{"formula": "BrF3", "sg": "Cmc21", "case": "+3% uniaxial strain along [001]", "xc": "r2SCAN+D3(BJ)", "ρ [g cm⁻³]": 3.764, "avg. NN distance r_NN [Å]": 1.833, "longest Br bond length in the first coordination shell [Å]": 1.807}
{"formula": "HfZrO4 (HZO)", "sg": "P2_12_12", "xc": "r2SCAN", "ρ [g cm⁻³]": 7.510, "avg. NN distance r_NN [Å]": 2.038, "a-axis length [Å]": 4.933, "b [Å]": 5.223, "lattice constant c [Å]": 5.727, "mean bond length between the Zr site and its 6 nearest neighbours [Å]": 2.112}
{"formula": "intermetallic CuCd", "sg": "Fd-3m", "xc": "PBEsol", "ρ [g cm⁻³]": 9.340, "avg. NN distance r_NN [Å]": 2.729, "a-axis length [Å]": 6.302, "mean bond length between the Cu site and its 8 nearest neighbours [Å]": 2.729}
{"formula": "Sn2SiC", "sg": "P-6m2", "xc": "r2SCAN+rVV10", "ρ [g cm⁻³]": 4.584, "avg. NN distance r_NN [Å]": 2.324, "a-axis length [Å]": 4.024, "lattice constant c [Å]": 7.168, "mean bond length between the Sn site and its 3 nearest neighbours [Å]": 2.324}
{"formula": "cubic spinel germanium nitride", "xc": "PBE", "ρ [g cm⁻³]": 6.337, "avg. NN distance r_NN [Å]": 1.945, "a-axis length [Å]": 8.312, "first-shell ⟨d⟩ at the Ge site [Å]": 1.989, "experiment": "density = 6.57 g/cm³ (γ, spinel), a = 8.213 Å (powder, X-ray diffraction)"}
{"formula": "tungsten tin selenide (WSn3Se8)", "sg": "P-3m1", "xc": "rVV10", "ρ [g cm⁻³]": 6.307, "avg. NN distance r_NN [Å]": 2.726, "a-axis length [Å]": 3.813, "lattice constant c [Å]": 24.50, "mean bond length between the W site and its 6 nearest neighbours [Å]": 2.653}
{"formula": "HgTe", "sg": "P6422", "xc": "PBE", "ρ [g cm⁻³]": 8.277, "avg. NN distance r_NN [Å]": 2.913, "a-axis length [Å]": 4.680, "lattice constant c [Å]": 10.41, "mean bond length between the Hg site and its 4 nearest neighbours [Å]": 2.913, "experiment": "HgTe (F-43m): density = 8.17 g/cm³"}
{"formula": "intermetallic Fe2Pt2Ni", "sg": "I4mm", "xc": "PBEsol", "ρ [g cm⁻³]": 14.61, "avg. NN distance r_NN [Å]": 2.479, "a-axis length [Å]": 2.793, "lattice constant c [Å]": 16.33, "mean bond length between the Pt site and its 14 nearest neighbours [Å]": 2.829}
{"formula": "CrSe (chromium(II) selenide)", "sg": "P6_3/mmc", "xc": "PBEsol", "remark": "not the ground state", "ρ [g cm⁻³]": 6.436, "avg. NN distance r_NN [Å]": 2.567, "a-axis length [Å]": 3.675, "lattice constant c [Å]": 5.778, "mean bond length between the Se site and its 6 nearest neighbours [Å]": 2.567, "experiment": "density = 6.1 g/cm³, a = 3.68, c = 6.02 Å (NiAs type, given for 50-53.5 at% Se)"}
{"formula": "Zn4Hg2SeSTe4", "sg": "C2", "xc": "r2SCAN", "ρ [g cm⁻³]": 6.314, "avg. NN distance r_NN [Å]": 2.561, "a-axis length [Å]": 6.079, "b [Å]": 18.28, "lattice constant c [Å]": 6.078, "conventional unit cell angle β [°]": 90.54}
{"formula": "InGe2GaSe5", "sg": "P3m1", "xc": "rVV10", "ρ [g cm⁻³]": 5.505, "avg. NN distance r_NN [Å]": 2.740, "a-axis length [Å]": 3.986, "lattice constant c [Å]": 15.89, "mean bond length between the In site and its 6 nearest neighbours [Å]": 2.838}
{"formula": "BaZn2PAs", "sg": "P3m1", "xc": "PBEsol", "ρ [g cm⁻³]": 5.551, "avg. NN distance r_NN [Å]": 2.631, "a-axis length [Å]": 4.173, "lattice constant c [Å]": 7.418, "mean bond length between the Ba site and its 6 nearest neighbours [Å]": 3.199}
{"formula": "Sc4SeTe5", "sg": "R-3m", "xc": "rev-vdW-DF2", "ρ [g cm⁻³]": 5.284, "avg. NN distance r_NN [Å]": 2.852, "a-axis length [Å]": 4.038, "lattice constant c [Å]": 59.87, "mean bond length between the Sc site and its 6 nearest neighbours [Å]": 2.886}
{"formula": "calcium zinc silicide (Ca2Zn3Si)", "sg": "R-3m", "xc": "PBE", "ρ [g cm⁻³]": 4.287, "avg. NN distance r_NN [Å]": 2.876, "a-axis length [Å]": 5.408, "lattice constant c [Å]": 13.96, "mean bond length between the Zn site and its 6 nearest neighbours [Å]": 2.737}
{"formula": "yttrium gallium aluminum nitride (Y2GaAl3N6)", "sg": "P3m1", "xc": "LDA", "ρ [g cm⁻³]": 5.568, "avg. NN distance r_NN [Å]": 2.135, "a-axis length [Å]": 3.084, "lattice constant c [Å]": 14.93, "mean bond length between the Y site and its 6 nearest neighbours [Å]": 2.302}
{"formula": "intermetallic Pt5CoAl6", "sg": "Cmmm", "xc": "PBE", "ρ [g cm⁻³]": 11.53, "avg. NN distance r_NN [Å]": 2.583, "a-axis length [Å]": 4.404, "b [Å]": 13.33, "lattice constant c [Å]": 5.869, "mean bond length between the Pt site and its 8 nearest neighbours [Å]": 2.665}